DFT results

| Formula | Symmetry | lab value | Functional | Result |
|---|---|---|---|---|
| Zr3Be2C4 | R-3m | - | r2SCAN+rVV10, from the optical spectrum | plasma energy of the free electrons 3.37 eV |
| MgPdH | P2_13 | - | PBEsol | resistivity at 300 K of a square wire 8 nm wide 73.9 μΩ cm |
| gold(I) iodide (AuI) | P4_2/ncm | formation enthalpy 0 eV/atom (powder, 298.15 K, evaluated thermochemical table) | r2SCAN+D4 | formation energy -0.05 eV per atom |
| Fe3AlH | Pm-3m | - | r2SCAN, from the Fermi surface | mean plasma frequency 5.31 eV |
| VAl3Ge | R-3m | - | r2SCAN | density 3.59 g/cm³; cohesive energy 3.93 eV/atom; states at Fermi level 0.12 per eV per atom |
| IrBiAs | P21/c | - | HSE06 | calculated least direct gap 0.60 eV |
| Lu2PtCO2 | Immm | - | r2SCAN+rVV10, from the optical spectrum | plasma energy of the free electrons 4.79 eV |
| monoclinic hafnium oxide | P2_1/c | formation enthalpy -1144.7 kJ/mol (monoclinic, 298 K) | r2SCAN | formation energy -3.80 eV per atom |
| KTlC4 | Cmmm | - | r2SCAN+rVV10, from the optical spectrum | plasma energy of the free electrons 3.83 eV |
| YCuSe2 | P3m1 | - | HSE06 | calculated band gap 2.00 eV |
| KSbBr4 | P2/c | - | r2SCAN+rVV10 | volume 34.1 Å³ per atom |
| Cd3BeTe4 | P-43m | - | r2SCAN | static dielectric constant 10.5 |
| WRu2B5 | P-6m2 | - | B3LYP | calculated band gap 0.00 eV |
| Rb2Y2W3O13 | C2/c | - | r2SCAN | volume 20.4 Å³ per atom |
| Lu8Os3O12F24 | P-4m2 | - | HSE06 | calculated least direct gap 5.18 eV |
| lead hafnate (PbHfO3) | R3c | - | r2SCAN | electronic permittivity 5.42; lowest optical vibration at Γ 52 cm⁻¹; highest vibration at Γ, with the longitudinal shift 807 cm⁻¹; mean frequency of the polar vibrations 81 cm⁻¹ |
| Mg3Ga4S9 | P-3m1 | - | HSE06 | calculated band gap 2.27 eV |
| LiZnI7 | P1 | - | r2SCAN | volume 41.2 Å³ per atom |
| Cu4Se3S | P-43m | - | r2SCAN | lowest plasma frequency of any direction 4.90 eV; highest plasma frequency of any direction 4.90 eV; root-mean-square Fermi velocity 4.73 10⁵ m/s; resistivity times mean free path 10.8 10⁻¹⁶ Ω m²; resistivity times mean free path, along the best axis 10.8 10⁻¹⁶ Ω m²; resistivity times mean free path, along the worst axis 10.8 10⁻¹⁶ Ω m² |
| YSn2 | Cmcm | - | PBEsol | ratio of the highest to the lowest resistivity by direction 1.69; phonon-limited resistivity at 300 K along the best direction 14.39 μΩ cm; resistivity at 300 K of a square wire 8 nm wide 28.1 μΩ cm; Drude lifetime of the electrons at 300 K 10.0 fs; plasma energy in PBEsol 5.06 eV; phonon-limited resistivity at 77 K by Ziman's formula 3.66 μΩ cm |
| lithium chromate (Li2CrO4) | Cmcm | - | HSE06 | calculated least direct gap 3.88 eV |
| Li5Ir2AlSi2 | R3m | - | r2SCAN | density 6.31 g/cm³; cohesive energy 4.00 eV/atom; states at Fermi level 0.272 per eV per atom |
| SrCu2Si | P63/mmc | - | r2SCAN | width of the hyperbolic range of photon energy 0.00 eV; chroma C* 10; lightness L* 77; redness a* 4; yellowness b* 9; least plasma energy over polarisations 3.31 eV |
| Ra2YSbO6 | Fm-3m | - | r2SCAN+rVV10 | formation energy -2.97 eV per atom |